Calculated properties

monoclinic Ge₃Se₂SnTe₂ [C2/m] was studied in DFT-PBEsol, where its average volume per atom equals 24.8 Å3/atom.
Within DFT (LDA), rhombohedral BiS₃Sb [R3m] (at a pressure of 8 GPa) is found to have an average volume per atom of 20.0 Å3/atom.
rhombohedral Al₂SSe [R3m] was studied in SevenNet-0+D3(BJ) (machine-learned potential), where its average volume per atom equals 22.7 Å3/atom.
Within PET-OMAD-S+D3(BJ) (machine-learned potential), monoclinic Cl₄Sn [P2/c] is found to have an average volume per atom of 25.1 Å3/atom.
Within SevenNet-0 (machine-learned potential), rhombohedral C₅Ti₄W [R3̄m] is found to have an average volume per atom of 10.2 Å3/atom.
hexagonal Al₃C₅Hf₃ [P6₃/mmc] was studied in DFT-r2SCAN, where its average volume per atom equals 11.8 Å3/atom.
Au2Ag3Zn3 [P4mm] was studied in PET-MAD-S 1.6 (machine-learned potential), where its average volume per atom equals 16.2 Å3/atom.
Within PBE+U, Cs2KNi2F9 [P63/mmc] is found to have an average volume per atom of 17.8 Å3/atom.
In experiments on unstrained HfO2 (P21/c), the volume is 11.53 Å³/atom (diffraction). orthorhombic HfO₂ [Pca2₁] (ε_[100] = +2%, uniaxial) was studied in PET-OMAD-S (machine-learned potential), where its average volume per atom equals 11.0 Å3/atom.
Experimentally, HfN (Fm-3m) has a volume of 11.53 Å³/atom (diffraction). Within DFT-PBEsol, rock-salt HfN is found to have an average volume per atom of 11.4 Å3/atom.
In the lab, LaPd5 (P6/mmm) shows a volume of 17.97 Å³/atom (diffraction). hexagonal LaPd₅ [P6/mmm] was studied in SevenNet-l3i5 (machine-learned potential), where its average volume per atom equals 18.9 Å3/atom.
Within PET-OMat-S (machine-learned potential), tetragonal Cu₂Ni [I4/mmm] is found to have an average volume per atom of 11.4 Å3/atom.